r²SCAN gives TaRh5 in P-62m a heat of formation of -0.4 eV atom⁻¹. r²SCAN predicts that RuPb2 in I4/mcm (at a pressure of 6 GPa) has a mean atomic volume of 21 Å^3/atom. GGA-PBEsol gives Mg2HgZn2Te5 in R3m (at a pressure of 1 GPa) (remark: without LO-TO splitting) a highest-frequency Γ mode without LO–TO splitting of 289 cm-1. DSH predicts that Ba2BiTaO6 in R-3 (at a pressure of 10 GPa) has a calculated smallest valence-to-conduction band gap at the same k-point of 4.091 eV. In experiments on Ba2BiTaO6 (R-3), the band gap is 3.2 eV (film, 40 nm, optical absorption). GGA-PBEsol predicts that Mg2CdZnTe4 in P-4m2 (+1% equibiaxial strain in (110)) has an energy relative to the unstrained structure of 0.761 meV per atom and an average in-plane normal stress (+ tensile, − compressive) of 0.402 GPa. r²SCAN predicts that radium sulfide (RaS) in Fm-3m has a total (electronic + ionic) dielectric constant of 13. PET-OMat-S (machine-learned potential) predicts that Sc3SeP2 in Immm has a lowest optical phonon frequency at Γ (imaginary shown as negative) of 122.3 cm-1. rVV10 predicts that Mo2STe3 in P-3m1 (-3% equibiaxial strain in (0001)) (remark: without LO-TO splitting) has a highest-frequency Γ mode without LO–TO splitting of 389 cm-1. r²SCAN gives PbSi5 in C2/m a ρ of 4.204 g/cm³, a mean distance to the closest neighbouring atom of 2.396 angstrom, an a of 17.62 angstrom, a unit cell dimension b of 3.996 angstrom, a unit-cell parameter c of 8.009 angstrom and a ∠(a, c) of the conventional cell of 103.1 deg. r²SCAN predicts that MoGeP in P4/nmm has a mean atomic volume of 15 Å^3/atom. HISS gives W3Mo in R-3m a mean atomic volume of 16 Å^3/atom. GGA-PBEsol predicts that Li2GaAlO4 in I-4 (remark: without LO-TO splitting) has a highest-frequency Γ mode without LO–TO splitting of 712 cm-1. r²SCAN-L predicts that BaCd2P2 in P-3m1 has a calculated bandgap energy of 1.0 eV. As measured, it has a band gap of 1.46 eV (powder, photoluminescence). r²SCAN gives YZrAl4 in F-43m a Poisson's ratio νH in the Hill approximation of 0.171, a longitudinal sound speed in the polycrystalline material of 7.161 km s⁻¹, a polycrystalline shear wave velocity of 4.512 km s⁻¹ and a Debye temperature (elastic) of 555.8 K. GGA-PBEsol predicts that Co3Al2B2 in Cmmm has a mean atomic volume of 10 Å^3/atom. DFT-LDA gives BaCdO2 in P3121 (remark: doubtful: it includes the strain energy of another functional's geometry) a heat of formation of -2.1 eV atom⁻¹.